Computed values

When orthorhombic Fe₂Ni [#71] (under biaxial strain of +1% in the (010) plane) is calculated with PBEsol, the volume is 11.1 Å³/atom. We ran r2SCAN on trigonal ZnPbTeO₆ [#149] and found that its volume is 12.0 Å³/atom. We ran PBEsol on orthorhombic GaAlN₂ [#25] and found that its volume is 10.9 Å³/atom. When orthorhombic La₄WSe₂S [#69] is calculated with r2SCAN, the volume is 28.1 Å³/atom. When cubic NiSeTe [#198] is calculated with SOGGA, the volume is 18.3 Å³/atom. We ran PBEsol+D3 on rhombohedral Rb₂K₂HgP₂ [#166] and found that its volume is 35.5 Å³/atom. We ran r2SCAN on orthorhombic Hf₂Ti₂PdCu [#65] (under biaxial strain of -3.6% in the (001) plane) and found that its volume is 16.8 Å³/atom. Experiment gives MoAl5 (P321) a volume of 15.45 Å³/atom (diffraction). We ran PBEsol on trigonal MoAl₅ [#150] and found that its volume is 15.2 Å³/atom. As measured, unstrained WO3 (P4/ncc) has a volume of 13.74 Å³/atom (diffraction). We ran PBEsol on tetragonal WO₃ [#130] (uniaxial strain ∥ [001]: +1.5%) and found that its volume is 13.7 Å³/atom. Measurements on unstrained IrSn4 (I41/acd) find a volume of 22.66 Å³/atom (diffraction). When PtSn4-type IrSn₄ (under biaxial strain of -1.2% in the (010) plane) is calculated with r2SCAN, the volume is 22.9 Å³/atom. We ran PET-OMAD-S+D3(BJ) (machine-learned potential) on tetragonal CS₂ [#136] (0.5 GPa) and found that its volume is 22.4 Å³/atom. When tetragonal AgZrNO [#123] is calculated with PET-OMAD-S (machine-learned potential), the volume is 12.0 Å³/atom.